We ran LAK on Ruddlesden-Popper Sr2TiO4 (I4/mmm) (+1% biaxial strain in the (110) plane) and found that its mean atomic volume is 14.2 Å3/atom. As measured, unstrained Sr2TiO4 (I4/mmm) has a volume of 13.58 Å³/atom (diffraction).
When NaAu2N (P4/mmm) is calculated with DFT (PBEsol), the theoretical density is 8.546 g/cm3, the ⟨d_NN⟩ is 2.164 Å, the unit cell dimension a is 4.144 Å, the unit-cell edge length c is 4.875 Å and the mean Na-site bond distance (CN = 2) is 2.438 Å.
When Sc2BN3 (Immm) is calculated with DFT (PBE) (remark: doubtful: the gap is so narrow that the bands may be inverted), the directionally averaged hole effective mass (harmonic mean) is 0.355 mₑ.
When CdHgTe2 (P3m1) is calculated with PET-OMAD-S (machine-learned potential), the second-order elastic constant C44 is 9.90 GPa, the Poisson's ratio (Hill) is 0.366, the polycrystalline P-wave velocity is 2.832 km s⁻¹, the v_t (polycrystal) is 1.301 km s⁻¹ and the Debye temperature from elastic wave velocities is 134.2 K.
When KLaSn2O6 (I-42m) is calculated with DFT (r2SCAN) (remark: doubtful: it includes the strain energy of another functional's geometry), the formation energy per atom is -2.41 eV per atom.
We ran DFT (PBEsol) on MnCoNi2 (Pmmm) (-1% uniaxial strain parallel to [100]) and found that its mean atomic volume is 10.6 Å3/atom.
When PbReSe4 (P3m1) (at 0.5 gigapascals) is calculated with LDA (VWN), the density of states N(E) averaged over approximately E_F ± 0.2 eV is 0.845 states/eV per atom, the degree of spin polarisation around E_F is 8.62 % and the maximum local spin moment is 0.461 μB.
We ran rSCAN on Ta2NbCN2 (Pm) and found that its density of states N(E) averaged over approximately E_F ± 0.2 eV is 0.211 states/eV per atom.
When Ga3AlN4 (Amm2) (-1% uniaxial strain along [010]) is calculated with GFN1-xTB (tight binding), the mean atomic volume is 12.7 Å3/atom.
We ran DFT (PBE) on CuPt-ordered In2PAs (R3m) (-0.5% uniaxial strain along [0001]) and found that its lowest zone-center optical phonon frequency (negative if imaginary) is 47.12 1/cm.
When a sheet of BN (+0.75% biaxial strain in its plane) is calculated with MACE-MPA-0 (machine-learned potential), the lowest zone-center optical phonon frequency (negative if imaginary) is 541.1 1/cm.
We ran DFT (r2SCAN) on HfZrO4 (P-4m2) (remark: without LO-TO splitting) and found that its maximum zone-center phonon frequency (no LO-TO splitting) is 666 1/cm.